According to r2SCAN, the scandium chromium carbide ScCrC2 in #59 (remark: the magnetic order is undecided) has a maximum local magnetic moment of 1.21 μ_B, a magnetic polarization J of 0.31 T, an absolute spin polarisation at the Fermi level of 2 % and a min(E_non-FM) − E_FM of 5 meV per magnetic atom. At the r2SCAN+U level, the scandium vanadium oxide ScV2O6 in #8 (remark: the magnetic order is undecided) shows a maximum local magnetic moment of 0.69 μ_B, a magnetic polarization J of 0.10 T and a min(E_non-FM) − E_FM of 0.0 meV per magnetic atom. In the lab, Fe (Im-3m) shows an ordered moment of 2.2 μB (for Fe, neutron scattering) and a saturation magnetisation of 2.16 T (α). At the r2SCAN level, alpha-Fe shows a maximum local magnetic moment of 2.81 μ_B, a magnetic polarization J of 2.63 T, an absolute spin polarisation at the Fermi level of 65 % and a min(E_non-FM) − E_FM of 357 meV per magnetic atom. At the r2SCAN+U level, the barium dysprosium nickel oxide BaDy2NiO5 in #71 (remark: 4f moments left out) shows a maximum local magnetic moment of 1.60 μ_B, a magnetic polarization J of 0.00 T and a min(E_non-FM) − E_FM of -58 meV per magnetic atom.